DFT results

Q: What does HSE06 give for LaAgSbF [P4/nmm]?
A: The calculated energy gap is 0.22 eV.

Task: estimate the HSE06 result for AlYAg2 [Fm-3m].
Answer: calculated energy gap 0.00 eV

Q: What does HISS give for As2BaNb [R-3m] (lattice parameters set to BaNbP2 values)?
A: The calculated energy gap is 0.00 eV.

Q: What does v2-sregTM give for BaMgCu2P2 [P-3m1]?
A: The calculated energy gap is 0.00 eV.

Q: What does PBEsol give for Cu3P2Sc [P-3m1] (lattice parameters set to YCu3P2 values)?
A: The calculated energy gap is 0.00 eV.

Task: estimate the LDA result for AsCrZr [Pnma] (lattice parameters set to ZrCrP values).
Answer: calculated energy gap 0.00 eV

Task: estimate the HSE06 result for Mg2S5Zn3 [I-4m2].
Answer: calculated energy gap 3.68 eV

Task: estimate the TASK result for Br12Ir2KNa2Rb3 [Cm].
Answer: calculated energy gap 2.40 eV

As measured, SnO2 (Pbcn) has a band gap of 3.74 eV (film, optical transmission).
Q: What does DSH give for alpha-PbO2-type tin(IV) oxide [Pbcn] ((100)-plane biaxial strain: -3%)?
A: The calculated energy gap is 4.25 eV.

Task: estimate the WC result for As4Ca3Zn2 [C2/m].
Answer: calculated energy gap 0.00 eV

Q: What does HSE06 give for CdHg3Se7Zn3 [R3m]?
A: The calculated energy gap is 0.66 eV.

Q: What does HSE06 give for Cu3TiZr2 [P4/mmm]?
A: The calculated energy gap is 0.00 eV.

Q: What does r2SCAN give for Ag2CaO4Sr [P-1]?
A: The calculated energy gap is 0.43 eV.

Task: estimate the r2SCAN result for γ-MoNi3 ((010)-plane biaxial strain: +1.2%).
Answer: calculated energy gap 0.00 eV

Q: What does B3LYP give for Pb3ZrTi2O9 [Pm] (+2.4% uniaxial strain along [001])?
A: The calculated energy gap is 3.79 eV.

Q: What does LDA give for CdSnTe4Zn2 [I-4] ((001)-plane biaxial strain: +1.5%)?
A: The calculated energy gap is 0.25 eV.

Task: estimate the HISS result for InPd6 [R-3].
Answer: calculated energy gap 0.00 eV

Task: estimate the HISS result for AgCu3Ru2 [Amm2] (uniaxial strain ∥ [001]: +3%).
Answer: calculated energy gap 0.00 eV

Task: estimate the LDA+U result for O2SbTi3 [P-3m1].
Answer: calculated energy gap 0.00 eV

Q: What does HSE06 give for Sn3Te4 [C2/m]?
A: The calculated energy gap is 0.00 eV.

Task: estimate the N12 result for Ta11W [Cmmm].
Answer: calculated energy gap 0.00 eV

Q: What does PBEsol give for N6Zn [C2]?
A: The calculated energy gap is 3.40 eV.

Q: What does rMGGAC give for RbBrCl2 [R-3m] (+2% biaxial strain in the (0001) plane, other dimensions held)?
A: The calculated energy gap is 3.23 eV.

Task: estimate the evGW0@r2SCAN result for Mg2Se2TeZn [I-4m2].
Answer: calculated energy gap 3.37 eV